Simulation summary

AlGa2Sb3 [I-4m2, no. 119] by HSE06@PBE => computed E_gap 1.03 eV
BaSr2Ru3O9 [P4/mmm], +0.5% biaxial strain in the (100) plane by PBEsol => computed E_gap 0.00 eV
theta-Al2O3, -1.6% uniaxial strain along [010] by PET-OMat-S (machine-learned potential) => volume per atom 9.6 A^3/atom [measured: unstrained Al2O3 (C2/m): volume 9.37 Å³/atom (diffraction)]
Sr4ScMn2O9 [Fmm2, no. 42] by PBE+U => cell length a 5.485 angstrom, lattice parameter b 29.22 angstrom, lattice constant c 5.547 angstrom